compound	space group	case	method	bulk modulus [GPa]	expt.
LiAuGa₂	Fm-3m, No. 225	-	LDA	86	-
Ta₅AlC₆	Pmmm, No. 47	-	PET-MAD-S 1.6 (machine-learned potential)	274	-
spinel MgCr₂O₄	-	on the lattice of MgTi2O4	PBEsol	158	unstrained MgCr2O4 (normal spinel, Fd-3m): bulk modulus = 182.5 GPa (literature compression study)
2H-WTe₂	-	-	rev-vdW-DF2	41	-
Ga₂AsSb	P-4m2, No. 115	on the lattice of In2AsSb	PBE	15	-
MgZnIn4O8	F-43m	-	MACE-MPA-0+D3(BJ) (machine-learned potential)	137	-
fcc Ir	Fm-3m, No. 225	-	PET-MAD-S 1.6 (machine-learned potential)	273	bulk modulus = 355 GPa
Sb4PO4Cl	C2/m	-	SevenNet-l3i5 (machine-learned potential)	42	-